We ran PET-OMat-S (machine-learned potential) on cubic NiMn₃Fe₁₂ (space group Pm-3m) and found that its polycrystalline longitudinal sound velocity is 5.685 km s⁻¹, its v_t (polycrystal) is 3.043 km s⁻¹ and its elastic Debye temperature θ_D is 450.8 K.
We ran SevenNet-0 (machine-learned potential) on EuZnSbF (space group P4/nmm) (remark: without LO-TO splitting) and found that its top zone-centre optical mode is 220 cm⁻¹.
When monoclinic C₄H₈Cl₂N₈Zn (space group P2₁/c) (at a pressure of 3 GPa) is calculated with r2SCAN+D3(BJ), the directionally averaged hole effective mass (harmonic mean) is 5.981 m0.
We ran hybrid DFT (HSE06) on hexagonal tungsten carbide (space group P-6m2) (-1.5% (11-20) biaxial strain) and found that its computed band gap is 0.00 eV. Measurements on unstrained WC (P-6m2) find a band gap of 0 eV (a metal, no gap).
When trigonal RhCaO₆Br (space group P312) (-1.2% (0001) biaxial strain) is calculated with DFT (r2SCAN), the volume is 12.2 Å³ per atom.
When orthorhombic PbGeSi₃ (space group Imm2) is calculated with DFT (r2SCAN) (remark: doubtful: the gap is so narrow that the bands may be crossed or inverted), the computed band gap is 0.06 eV.
We ran r2SCAN+D3(BJ) on triclinic C₄H₆Cl₁₀Si₄ (space group P-1) (at a pressure of 4 GPa) and found that its length of lattice vector a is 5.746 Å, its b-axis lattice constant is 7.652 Å, its lattice parameter c is 8.479 Å, its mass density is 2.357 g/cm³, its mean nearest-neighbour (NN) spacing is 1.607 Å and its shortest H–neighbor distance in the first coordination shell is 1.091 Å. In the lab, C4H6Cl10Si4 (P-1) shows a = 6.19, b = 8.397, c = 9.041 Å (single crystal, 293 K, single-crystal X-ray diffraction, on the paper's own axes).
When orthorhombic SrBa₂In₃AsSb₂ (space group Amm2) is calculated with DFT-PBEsol, the volume is 31.5 Å³ per atom.
We ran SevenNet-l3i5 (machine-learned potential) on orthorhombic Pt₆NiFe₅ (space group Immm) (remark: not the ground state) and found that its Voigt–Reuss–Hill shear modulus is 46.08 GPa, its Young's modulus (Voigt–Reuss–Hill average) is 129.0 GPa, its Poisson's ratio ν_H in the Hill approximation is 0.400, its polycrystalline longitudinal sound velocity is 4.284 km s⁻¹, its v_t (polycrystal) is 1.749 km s⁻¹ and its elastic Debye temperature θ_D is 245.4 K.
When cubic PbCaTl₂Br₆ (space group Fm-3m) is calculated with TASK, the computed lowest direct bandgap is 4.898 eV.
When BaTa3O8 (space group C2/m) (on the lattice of BaV3O8) is calculated with DFT (LDA), the electronic density of states near the Fermi level (within about 0.4 eV) is 0.290 states/eV per atom.
We ran MACE-MPA-0 (machine-learned potential) on monoclinic SnCo₄Nb₈Sb₃ (space group Cm) (-2.4% (100) biaxial strain) and found that its volume is 17.1 Å³ per atom.
When Au2CdSiSeTe3 (space group P1) is calculated with DFT-PBEsol, the mass density is 7.126 g/cm³, the mean nearest-neighbour (NN) spacing is 2.538 Å, the length of lattice vector a is 7.092 Å, the b-axis lattice constant is 7.139 Å, the lattice parameter c is 9.256 Å and the average distance from the Cd site to its first coordination shell is 2.869 Å.
We ran DFT-PBEsol on monoclinic SnMg₃Si₂O₈ (space group C2/m) (+2% (100) biaxial strain) and found that its volume is 12.1 Å³ per atom.
When orthorhombic Pt₅Pd₃Fe (space group Imm2) (spin polarization neglected) is calculated with hybrid DFT (HSE06), the computed band gap is 0.00 eV.
When tetragonal yttrium orthovanadate (space group I4₁/amd) (+2% (100) biaxial strain) is calculated with hybrid DFT (HSE06), the conduction-band effective mass is 1.11 m0.